DFT results

Task: estimate the DFT (r2SCAN) result for YScV2Ge2 (P4/nmm).
Answer: average volume per atom 19 A^3/atom

Task: estimate the DFT (r2SCAN) result for LaW4O12 (Im-3m).
Answer: average volume per atom 13 A^3/atom

Task: estimate the hybrid DFT (HSE06) result for Cu5FeO4 (P-1).
Answer: average volume per atom 14 A^3/atom

Task: estimate the DFT (r2SCAN) result for CrNiSi2 (P2_1).
Answer: average volume per atom 12 A^3/atom

Task: estimate the DFT (r2SCAN) result for ScFe2Sn (I4/mmm).
Answer: average volume per atom 16 A^3/atom

Q: What does r²SCAN+rVV10 give for IrS2 (Fd-3m)?
A: The average volume per atom is 19 A^3/atom.
In experiments on IrS2 (Pnma), the volume is 16.54 Å³/atom (diffraction).

Q: What does DFT (r2SCAN) give for θ-Al2O3 (C2/m) (no spin)?
A: The average volume per atom is 9 A^3/atom.
Experimentally, Al2O3 (C2/m) has a volume of 9.37 Å³/atom (diffraction).

Q: What does DFT (PBEsol) give for scheelite HoVO4?
A: The average volume per atom is 11 A^3/atom.
Measurements on HoVO4 (I41/amd) find a volume of 12.98 Å³/atom (diffraction).

Task: estimate the DFT (r2SCAN) result for P2O5 (Fdd2).
Answer: average volume per atom 13 A^3/atom
Experimentally, it has a volume of 12.45 Å³/atom (diffraction).

Task: estimate the r²SCAN+U result for AlWO4 (C2/m).
Answer: average volume per atom 10 A^3/atom
Experiment gives it a volume of 9.78 Å³/atom (diffraction).

Q: What does r²SCAN+U give for AgCuRhTiO4 (P2_1/c)?
A: The average volume per atom is 12 A^3/atom.

Q: What does hybrid DFT (HSE06) give for Lu2RuO6 (C2/c)?
A: The average volume per atom is 12 A^3/atom.

Q: What does r²SCAN+U give for Nb2VO5 (C2/m)?
A: The average volume per atom is 12 A^3/atom.

Task: estimate the DFT (r2SCAN) result for Y2MgO4 (Fd-3m).
Answer: average volume per atom 14 A^3/atom

Q: What does r²SCAN+rVV10 give for BiSc3Te6 (C2/m)?
A: The average volume per atom is 31 A^3/atom.

Q: What does r²SCAN+rVV10 give for Sn2GeO6 (P2_12_12)?
A: The average volume per atom is 11 A^3/atom.

Task: estimate the DFT (r2SCAN) result for BaInNb2N5 (Pna2_1).
Answer: average volume per atom 18 A^3/atom

Task: estimate the hybrid DFT (HSE06) result for SrB4O7 (P41212).
Answer: average volume per atom 8 A^3/atom
Measurements on SrB4O7 (Pmn21) find a volume of 8.37 Å³/atom (diffraction).

Q: What does DFT (r2SCAN) give for CuSc2TaN4 (Fmm2)?
A: The average volume per atom is 11 A^3/atom.

Q: What does r²SCAN+rVV10 give for Sn2PO4 (C2)?
A: The average volume per atom is 17 A^3/atom.

Task: estimate the DFT (r2SCAN) result for YMgAuO3 (P21/c).
Answer: average volume per atom 14 A^3/atom

Task: estimate the r²SCAN+rVV10 result for NiSc2Se5 (P-6m2).
Answer: average volume per atom 22 A^3/atom

Task: estimate the DFT (r2SCAN) result for Sn3MoO6 (P2_1/c).
Answer: average volume per atom 15 A^3/atom

Task: estimate the r²SCAN+rVV10 result for FeAs (I4/mmm).
Answer: average volume per atom 19 A^3/atom
In experiments on FeAs (Pnma), the volume is 13.81 Å³/atom (diffraction).

Q: What does r²SCAN+U+rVV10 give for AuVCl6 (R-3)?
A: The average volume per atom is 26 A^3/atom.

Q: What does DFT (r2SCAN) give for Zr5B4 (P-6m2)?
A: The average volume per atom is 15 A^3/atom.

Task: estimate the DFT (r2SCAN) result for D03 Ta3W (Fm-3m).
Answer: average volume per atom 17 A^3/atom

Task: estimate the r²SCAN+rVV10 result for Ir2SiO7 (P2).
Answer: average volume per atom 11 A^3/atom

Task: estimate the DFT (r2SCAN) result for CoAs (Pnma).
Answer: average volume per atom 13 A^3/atom
Measurements on CoAs (Pnma) find a volume of 13.52 Å³/atom (diffraction).

Q: What does DFT (r2SCAN) give for Mg3Zn2O5 (P3m1)?
A: The average volume per atom is 10 A^3/atom.

Q: What does r²SCAN+U give for Mn3Cr2Ge3O12 (Ia-3d)?
A: The average volume per atom is 11 A^3/atom.
When it is measured, the volume is 10.80 Å³/atom (293 K, diffraction).

Q: What does r²SCAN+rVV10 give for Cu2CdSiS4 (I-42m)?
A: The average volume per atom is 19 A^3/atom.
Experiment gives Cu2CdSiS4 (Pmn21) a volume of 19.24 Å³/atom (diffraction).